crystal & space group & case & theory & result & measured \\
\hline
Mn₂Co₄SnSb & P4/mmm, #123 & transition: Curie & PBE linear response & Curie-Weiss temperature by linear response 965 K; magnon bandwidth by linear response 687 meV; spin-wave stiffness by linear response 597 meV Å² & - \\
NaCuNiF₆ & R3, #146 & transition: Curie & PBE+U linear response & Curie-Weiss temperature by linear response -763 K; magnon bandwidth by linear response 242 meV & - \\
CsMnCl₄ & P4/mbm, #127 & transition: Néel & r2SCAN linear response & Curie-Weiss temperature by linear response 496 K; magnon bandwidth by linear response 137 meV & - \\
Ac₂VTcO₆ & R3̄, #148 & transition: Curie & r2SCAN linear response & Curie-Weiss temperature by linear response -908 K; magnon bandwidth by linear response 244 meV & - \\
ordered CoSe₀.₅S₁.₅ & P2₁, #4 & transition: Curie & PBE linear response & Curie-Weiss temperature by linear response 431 K; magnon bandwidth by linear response 327 meV & - \\
Mn₅Fe₂S₈ & Amm2, #38 & transition: Curie & r2SCAN linear response & Curie-Weiss temperature by linear response -1463 K & - \\
ordered W₀.₅Mo₀.₅Cl₃ & C2, #5 & transition: Curie & r2SCAN linear response & Curie-Weiss temperature by linear response -459 K; magnon bandwidth by linear response 90 meV & - \\
gamma-manganese sulfide & P6₃mc, #186 & transition: Néel & r2SCAN linear response & Curie-Weiss temperature by linear response -942 K & Curie-Weiss temperature -938 K (γ) \\
Ba2Co2O5 & C2/c & transition: Néel & r2SCAN linear response & Curie-Weiss temperature by linear response -1031 K; magnon bandwidth by linear response 147 meV; magnon speed by linear response 53.6 km/s & - \\
NdCrS₃ & Pnma, #62 & - & r2SCAN linear response & Curie-Weiss temperature by linear response -20 K; magnon speed by linear response 11.8 km/s & - \\
TiVF₆ & P312, #149 & transition: Curie & r2SCAN linear response & Curie-Weiss temperature by linear response 111 K; magnon bandwidth by linear response 26 meV; spin-wave stiffness by linear response 110 meV Å² & - \\
Ba₂MnTeO₆ & Fm3̄m, #225 & transition: Néel & r2SCAN linear response & Curie-Weiss temperature by linear response -271 K; magnon bandwidth by linear response 21 meV; magnon speed by linear response 13.1 km/s & Curie-Weiss temperature -168 K (from the magnetic susceptibility, on a powder) \\
BaMnAsH & P4/nmm, #129 & transition: Néel & PBE linear response & Curie-Weiss temperature by linear response -2666 K; magnon bandwidth by linear response 144 meV; magnon speed by linear response 39.3 km/s & - \\
CuO (cupric oxide) & P4₂/mmc, #131 & - & r2SCAN linear response & Curie-Weiss temperature by linear response -246 K & - \\
Sr2Ni2O3F2 & Fmmm & transition: Néel & r2SCAN linear response & Curie-Weiss temperature by linear response -613 K; magnon bandwidth by linear response 218 meV; magnon speed by linear response 72.3 km/s & - \\
Fe₂IrSi & P4/nmm, #129 & transition: Curie & PBE linear response & Curie-Weiss temperature by linear response 1418 K; magnon bandwidth by linear response 855 meV; spin-wave stiffness by linear response 475 meV Å² & - \\
Mn₂CrHf₂N₅ & R3m, #160 & transition: Néel & r2SCAN linear response & Curie-Weiss temperature by linear response -1663 K & - \\
wurtzite manganese(II) oxide & - & transition: Néel & r2SCAN+U linear response & Curie-Weiss temperature by linear response -840 K & MnO (fcc, Fm-3m): Curie-Weiss temperature -610 K \\
CoS (cobalt(II) sulfide) & P6₃mc, #186 & - & r2SCAN linear response & Curie-Weiss temperature by linear response -711 K & CoS (P63/mmc): Curie-Weiss temperature -632 K \\
CsPdF₃ & Pm3̄m, #221 & transition: Néel & r2SCAN linear response & Curie-Weiss temperature by linear response -945 K; magnon bandwidth by linear response 335 meV; magnon speed by linear response 128.7 km/s & - \\
TiNiSi-type MnNiSi & - & transition: Curie & r2SCAN linear response & Curie-Weiss temperature by linear response 1168 K; magnon bandwidth by linear response 297 meV & - \\
K₂NiPdF₆ & P4/m, #83 & transition: Néel & PBE+U linear response & Curie-Weiss temperature by linear response -551 K; magnon bandwidth by linear response 214 meV; magnon speed by linear response 58.9 km/s & - \\
CaMn₂Sb₂ & I4/mmm, #139 & - & r2SCAN linear response & Curie-Weiss temperature by linear response -2062 K & - \\
MgCoH3 & Pnma & transition: Néel & r2SCAN linear response & Curie-Weiss temperature by linear response -1364 K; magnon bandwidth by linear response 554 meV; magnon speed by linear response 156.1 km/s & - \\